Q: What does r²SCAN give for Sr4Ru2CoNiSi4 (C2)?
A: The D_calc is 4.466 g/cc and the mean nearest-neighbour distance is 2.593 angstrom.

Q: What does optPBE-vdW give for C4H6O2 (Fdd2) (at 8 GPa)?
A: The me* is 1.46 m₀.

Q: What does MACE-MPA-0 (machine-learned potential) give for tetragonal TcZnPb₂O₆ (#87)?
A: The volume per atom is 13.0 Å³/atom.

Task: estimate the TM result for tetragonal CoTi₂Si₂ (#127).
Answer: volume per atom 13.5 Å³/atom

Task: estimate the HISS result for tetragonal MnIr (#123).
Answer: magnetic moment per atom 0.00 μ_B/atom

Task: estimate the HSE06+D3 result for tetragonal CS₂ (#136) (at 0.5 GPa).
Answer: calculated smallest direct gap 3.842 eV

Q: What does r²SCAN give for Hf4ZrN4 (I4/m)?
A: The volume per atom is 13.0 Å³/atom.

Task: estimate the HSE06 result for tetragonal RuUSb₂ (#129).
Answer: electronic density of states near the Fermi level (within about 0.2 eV) 0.438 states/eV per atom, electron spin polarization in an energy window around EF 15.76 % and maximum site-projected spin moment 2.144 μB

Task: estimate the HSE06@PBE result for monoclinic ordered Ge₀.₂Si₀.₈C (#8) (on the lattice of SnSi4C5).
Answer: calculated smallest direct gap 2.948 eV

Q: What does HSE06 give for tetragonal ordered Rb₀.₅K₀.₅P₃ (#124)?
A: The D_calc is 1.918 g/cc, the mean nearest-neighbour distance is 2.359 angstrom, the unit cell dimension a is 7.781 angstrom and the unit cell dimension c is 8.876 angstrom.

Task: estimate the r²SCAN+rVV10 result for trigonal BaB₂O₃F₂ (#157).
Answer: calculated smallest direct gap 8.074 eV

Task: estimate the PBEsol result for hexagonal SnNi₃ (+3% uniaxial strain along [11-20]).
Answer: electronic density of states near the Fermi level (within about 0.2 eV) 0.627 states/eV per atom, strain energy Es 6.661 meV per atom and longitudinal stress in uniaxial tension (+) or compression (−) 5.438 GPa

Task: estimate the HSE12s result for orthorhombic In₃Hf₅ (#65).
Answer: electronic density of states near the Fermi level (within about 0.2 eV) 0.596 states/eV per atom

Task: estimate the SevenNet-0 (machine-learned potential) result for ilmenite-type MnGeO₃ (-1.5% biaxial strain in the (0001) plane).
Answer: volume per atom 10.7 Å³/atom
Experiment gives unstrained MnGeO3 (Pbca) a volume of 12.07 Å³/atom (diffraction).

Task: estimate the PBEsol result for Ta4Nb3W (P4/mmm) (+0.8% uniaxial strain along [100]).
Answer: electronic density of states near the Fermi level (within about 0.2 eV) 1.225 states/eV per atom, strain energy Es 0.655 meV per atom and longitudinal stress in uniaxial tension (+) or compression (−) 1.538 GPa

Task: estimate the HISS result for rhombohedral CH₆BF₄N₃ (#160) (at 2 GPa).
Answer: calculated energy band gap 8.22 eV
Experiment gives CH6BF4N3 (R3m) at ambient pressure an optical gap of 6.42 eV (UV transmission cut-off edge).

Q: What does PET-OMAD-S (machine-learned potential) give for orthorhombic InCsTe₂ (#40)?
A: The minimum optical phonon frequency ω_min at the Γ point (imaginary modes negative) is 18.07 cm-1.

Q: What does MVS give for monoclinic PtHf₃S₄Te₄ (#10) (+3% biaxial strain in the (100) plane)?
A: The electronic density of states near the Fermi level (within about 0.4 eV) is 0.223 states/eV per atom.

Task: estimate the PBEsol result for orthorhombic CuNiRu (#44) (+1.6% uniaxial strain along [010]).
Answer: volume per atom 11.9 Å³/atom

Task: estimate the DD-PBE0 result for triclinic C₆H₁₂O₆Re₂S₂ (#2) (at 8 GPa).
Answer: calculated smallest direct gap 2.780 eV

Q: What does PBEsol give for rhombohedral Zn₂Co₃Nb₂ (#166) (spins ferromagnetic)?
A: The volume per atom is 13.7 Å³/atom.

Task: estimate the GAM result for rhombohedral Sc₂SbSe (#166) (remark: without LO-TO splitting).
Answer: ω_max(Γ) 204 cm-1

Q: What does DSH give for B3 MgSe (-1.5% biaxial strain in the (001) plane)?
A: The calculated smallest direct gap is 4.509 eV and the 50th-percentile optical transition energy is 8.182 eV.
As measured, unstrained MgSe (zinc blende, F-43m) has a band gap of 4.05 eV (300 K).

Task: estimate the r²SCAN result for hexagonal Hg₂NBr.
Answer: mh* (harmonic average over directions) 0.797 m₀

Q: What does MACE-MPA-0 (machine-learned potential) give for rhombohedral ReLi₂Se₃ (#167)?
A: The minimum optical phonon frequency ω_min at the Γ point (imaginary modes negative) is -47.58 cm-1.

Q: What does PBEsol give for rhombohedral Co₃MoSi₄ (#146) (-1.5% biaxial strain in the (10-10) plane)?
A: The volume per atom is 11.5 Å³/atom.

Task: estimate the vdW-DF-C09 result for monoclinic SnTi₂Hf₂S₁₀ (#12) (at 4 GPa).
Answer: calculated energy band gap 0.00 eV

Q: What does rev-vdW-DF2 give for monoclinic ordered Sn₀.₂₅Ge₀.₇₅Se₀.₇₅Te₀.₂₅ (#6) (+1.2% biaxial strain in the (001) plane)?
A: The mh* (harmonic average over directions) is 0.383 m₀, the strain energy Es is 1.511 meV per atom and the mean in-plane normal stress in the tension-positive convention is 0.824 GPa.

Task: estimate the PBEsol result for triclinic CoFeB₂ (#1).
Answer: magnetic moment per atom 0.18 μ_B/atom

Task: estimate the rVV10 result for monoclinic C₆Cl₄O₂ (#14).
Answer: volume per atom 16.3 Å³/atom
In experiments on C6Cl4O2 (P21/c), the volume is 17.01 Å³/atom (100 K, diffraction).

Q: What does HSE06 give for monoclinic ScInGe₂O₇ (#12)?
A: The onset of the high-absorption region (α ≥ 10/μm) is 5.774 eV, the optical reflectivity at a wavelength of 589 nm is 9.332 %, the refractive index at 589 nm is 1.880, the imaginary part of the refractive index at 589 nm is 0.000, the refractive index at 193 nm is 2.351 and the imaginary part of the refractive index at 193 nm is 0.303.

Q: What does TM give for cubic MoTa₃C₄ (#221)?
A: The electronic density of states near the Fermi level (within about 0.2 eV) is 0.396 states/eV per atom.